Computed values

TaW4Mo (space group P-3m1) by DFT-PBEsol → cell volume per atom 15.9 Å³ per atom
KLiO (space group F-43m) by HISS → cell volume per atom 15.9 Å³ per atom
HfCu2In (space group Fm-3m) by BLYP → cell volume per atom 17.1 Å³ per atom
rhombohedral alumina (space group R3m), -1.5% biaxial strain in the (0001) plane by BLYP+D3(BJ) → cell volume per atom 9.0 Å³ per atom [experiment: unstrained Al2O3 (R-3c): volume 8.49 Å³/atom (298 K, diffraction)]
orthorhombic AlGa3BAs5 (space group Imm2) by DFT-PBEsol → cell volume per atom 20.8 Å³ per atom
rhombohedral ScAs3Se6 (space group R3m) by rVV10 → cell volume per atom 24.2 Å³ per atom
Au5Sn (space group P-1) by PET-OMAD-S (machine-learned potential) → cell volume per atom 17.9 Å³ per atom [experiment: Au5Sn (R32): volume 17.88 Å³/atom (diffraction)]
orthorhombic HgCa2F6 (space group Immm), -1.2% biaxial strain in the (001) plane by DFT-PBEsol → cell volume per atom 13.5 Å³ per atom